DFT results

## AlRhHf [Pnma, orthorhombic], point defect In<sub>Al</sub>, 1/8 substitution
DFT (r2SCAN) results
ΔE<sub>sub</sub>: 1.0 eV

## ZnTi<sub>4</sub> [I4/mmm, tetragonal], neutral point defect V<sub>Ti</sub> (next to 8 Ti and 4 Zn), 25-site supercell, μ_Ti at the Ti-rich limit
DFT-LDA results
remark: doubtful: it includes the strain energy of another functional's geometry
formation enthalpy: 2.2 eV

## CuW<sub>4</sub>Ta<sub>5</sub> [P4/mmm, tetragonal], (110) surface plane, 6.8 Å thick film
EAM (force field) results
surface energy per unit area: 2.2 J m⁻²

## alpha-cristobalite germanium dioxide [P4<sub>1</sub>2<sub>1</sub>2, tetragonal], point defect Ta<sub>Ge</sub>, 1/8 substitution
hybrid DFT (HSE06) results
theoretical maximum bandgap in the neighbourhood of the Fermi energy: 5.210 eV
theoretical energy gap between occupied and unoccupied states: 0.000 eV
experiment: undoped GeO2 (rutile, P42/mnm): band gap = 4.6 eV (single crystal, spectroscopic ellipsometry)

## HfZrNb2Sn2 [I4mm], (100) surface, 6.0 Å film
r²SCAN+SOC results
remark: doubtful: it includes the strain energy of another functional's geometry
surface energy per unit area: 2.0 J m⁻²

## Cd<sub>3</sub>MgS<sub>3</sub>Se [P1, triclinic], point defect Bi<sub>Cd</sub> (next to 3 S and 1 Se), 1/12 substitution
AM05 results
remark: doubtful: the moment doesn't fit the electron count, so bands are partly filled on this k-mesh
total spin moment per cell: 0.834 Bohr magnetons
largest single-site spin moment (m<sub>max</sub>): 0.173 Bohr magnetons

## InCoRhSc [F-43m, cubic]
SevenNet-0 (machine-learned potential) results
remark: without LO-TO splitting
highest optical phonon frequency at Γ: 168 cm⁻¹

## Sn<sub>2</sub>La<sub>4</sub>O [I4/mmm, tetragonal], (100) surface plane, 9.6 Å thick film
DFT (r2SCAN) results
workfunction: 2.8 eV

## In<sub>2</sub>CuAu<sub>6</sub> [P4<sub>2</sub>/mnm, tetragonal], (001) surface plane, 8.0 Å thick film
AM05 results
remark: doubtful: it includes the strain energy of another functional's geometry
surface energy per unit area: 1.4 J m⁻²

## Ni<sub>2</sub>CeP<sub>2</sub> [I4/mmm, tetragonal], (100) surface plane, 5.8 Å thick film
hybrid DFT (HSE06) results
near-Fermi-level density of states (DOS, window half-width ≈ 0.2 eV): 0.355 states/eV per atom

## Ge2ZrF8 [C2/m]
hybrid DFT (HSE06) results
theoretical E<sub>g</sub>: 5.6 eV

## TiPt4S10 [P-3m1], neutral Pt vacancy (site 2 of 2), 45-atom cell, from the pure elements
r²SCAN+D3(BJ) results
formation enthalpy: 4.9 eV